Within r2SCAN meta-GGA, α-VIr in Cmmm (-1.2% uniaxial strain along [010]) is found to have a lattice constant a of 5.776 Å, a lattice constant b of 6.647 Å, a lattice constant c of 2.817 Å, a density of 14.94 g/cm³, a mean distance to the nearest neighbour of 2.480 Å and a shortest distance from Ir to its first shell of neighbours of 2.628 Å. In the lab, VIr (Cmmm) shows a = 5.791, b = 6.756, c = 2.796 Å (diffraction, on the paper's own axes).